Computed values

## orthorhombic LaYO3
DFT (PBE) results
crystallographic density D_x: 5.91 g/cc
energy relative to the most stable decomposition products: 35 meV per atom
cohesive energy E_c: 7.02 eV/atom

## Rb2FeO3 (space group C2/c)
r²SCAN+U results
maximum local moment m_max: 3.14 μ_B
μ_0M_s: 0.00 T
energy of the lowest non-ferromagnetic order relative to the ferromagnetic state: -61 meV per magnetic atom

## Na2PtPb (space group P6_3/mmc)
r²SCAN+rVV10 results
net magnetization: 0.00 μB/atom

## Ho2(BF4)3F3 (space group C2)
hybrid DFT (HSE06) results
remark: 4f levels left out
calculated minimum direct band gap: 9.29 eV

## Ti2FeCoSb2 (space group P-4m2)
DFT (PBE) results
atomic volume: 17.3 A^3/atom

## RbHfCl3 (space group P6_3/mmc)
DFT (r2SCAN) results
formation energy per atom: -1.79 eV/atom

## UHf2N4 (space group Cmcm)
DFT (r2SCAN) results
net magnetization: 0.00 μB/atom

## LaZnPO (space group P4/nmm)
r²SCAN+rVV10 results
formation energy per atom: -2.11 eV/atom

## LuYAu2Si2 (space group P-6m2)
DFT (r2SCAN) results
formation energy per atom: -0.87 eV/atom

## CoCl2 (space group Pnnm)
r²SCAN+rVV10 results
net magnetization: 0.00 μB/atom

## FePdPt (space group Imm2)
DFT (PBE) results
calculated energy gap: 0.00 eV

## Cs2KAgF6 (space group I4/mmm)
r²SCAN+rVV10 results
atomic volume: 19.3 A^3/atom
experiment: Cs2KAgF6 (Fm-3m): volume 19.31 Å³/atom (diffraction)

## ScRu5Si4 (space group C2/m)
DFT (r2SCAN) results
formation energy per atom: -0.76 eV/atom

## LaPdAuSn2 (space group P4/nmm)
DFT (r2SCAN) results
shear modulus: 24 GPa
E: 68 GPa

## MnFeTe2 (space group Pccm)
r²SCAN+rVV10 results
net magnetization: 0.00 μB/atom

## K2Au2SnS4 (space group P-1)
r²SCAN+rVV10 results
net magnetization: 0.00 μB/atom

## TiVO4 (space group Pc)
r²SCAN+U results
maximum local moment m_max: 0.75 μ_B
μ_0M_s: 0.19 T
energy of the lowest non-ferromagnetic order relative to the ferromagnetic state: 1 meV per magnetic atom

## half-Heusler ZrIrSb
r²SCAN+D3 results
crystallographic density D_x: 10.75 g/cc
energy relative to the most stable decomposition products: -334 meV per atom

## Ca3Mn4Si4 (space group I4/mmm)
DFT (r2SCAN) results
frozen-geometry noncollinear (NCL) energy gain: 0.0 meV per magnetic atom
energy gain of noncoplanar order over the lowest coplanar or collinear state: 0.0 meV per magnetic atom
net magnetization per magnetic atom after relaxation of the spin directions: 0.00 μ_B
magnetisation with non-collinear order allowed: 0.00 T
stabilisation of the most favourable collinear or non-collinear magnetic structure with respect to FM: 235 meV per magnetic atom

## Mg3V2O6 (space group C2/m)
r²SCAN+rVV10 results
net magnetization: 0.00 μB/atom

## VMnCoB2 (space group Imm2)
DFT (r2SCAN) results
formation energy per atom: -0.49 eV/atom

## FeCl2 (space group C2/m)
r²SCAN+U results
remark: the magnetic order is undecided
net magnetization: 0.00 μB/atom
experiment: FeCl2 (R-3m): saturation moment per atom 1.467 μB (single crystal, in a saturating field, 4.2 K, saturation magnetisation above the metamagnetic transition)

## Pb3Zn3(TeO6)(PO4)2 (space group P321)
r²SCAN+rVV10 results
formation energy per atom: -1.87 eV/atom

## NbHS2 (space group P6_3/mmc)
DFT (PBE) results
net magnetization: 0.00 μB/atom